r2SCAN gives In4Al2As5Sb (space group Cm) (+2% biaxial strain in the (100) plane, other dimensions held) a mean nearest-neighbor separation of 2.568 Å, a smallest first-neighbour distance of arsenic of 2.462 Å and a maximum distance from As to its first-shell neighbors of 2.700 Å.

PET-OMat-S+D3(BJ) (machine-learned potential) predicts that antifluorite Li2S (space group Fm-3m) (remark: without LO-TO splitting) has a highest-frequency Γ mode without LO–TO splitting of 410 1/cm. As measured, it has a highest zone-centre phonon of 373 cm⁻¹ (powder, Raman spectroscopy).

PBE predicts that GeSnO4 (space group Cmmm) has a S-wave velocity of the polycrystalline material of 4.005 km s⁻¹ and an elastic Debye temperature θ_D of 595.3 K.

SCAN predicts that Ba2CaWO6 (space group I4/m) has a V/N of 14.8 Å^3/atom. In experiments on it, the volume is 14.81 Å³/atom (diffraction).

LDA predicts that Sc3AlN4 (space group C2/m) (biaxial ε_∥ = -1.6%, (001) plane) (remark: doubtful: the gap is so narrow that the bands may be crossed or inverted) has a theoretical electronic band gap of 0.06 eV.

PBE+U gives CuGaS2 (space group P3m1) a theoretical electronic band gap of 0.00 eV. As measured, CuGaS2 (I-42d) has a band gap of 2.43 eV.

LDA predicts that Ga2TeSe (space group Cm) (shear strain of +4.5% between the [100] and [010] directions) has an average DOS within approximately ±0.2 eV of the Fermi level of 0.019 states/eV per atom, an energy difference ΔE with respect to the unstrained lattice of 3.982 meV/atom and a shearing stress of 1.073 GPa.

MACE-MPA-0 (machine-learned potential) predicts that KScZr2O6 (space group Amm2) has a V/N of 14.8 Å^3/atom.

r2SCAN gives rock salt ZrN (biaxial ε_∥ = -1.5%, (001) plane) a lowest ω_opt(Γ) (< 0 if imaginary) of 470.3 1/cm.

PBE gives Cd2InGaO5 (space group P6_3/mmc) (biaxial ε_∥ = -0.8%, (10-10) plane) (remark: doubtful: the gap is so narrow that the bands may be inverted) a directionally averaged hole effective mass (harmonic mean) of 7.180 m_0.

PBEsol gives Mo2Pt4NiSi5 (space group Pm) (uniaxial strain ε = -2% along [001]) an average DOS within approximately ±0.4 eV of the Fermi level of 0.477 states/eV per atom, an energy difference ΔE with respect to the unstrained lattice of 3.638 meV/atom and an axial stress under uniaxial loading (tensile positive) of -3.759 GPa.

PBE gives FeCo2Mn (space group P4mm) (remark: doubtful) a crystallographic density D_x of 8.666 g/cm³, a mean nearest-neighbor separation of 2.473 Å, a unit cell dimension a of 2.482 Å, a c of 7.110 Å and an average of the 12 shortest interatomic distances from the Mn site of 2.496 Å.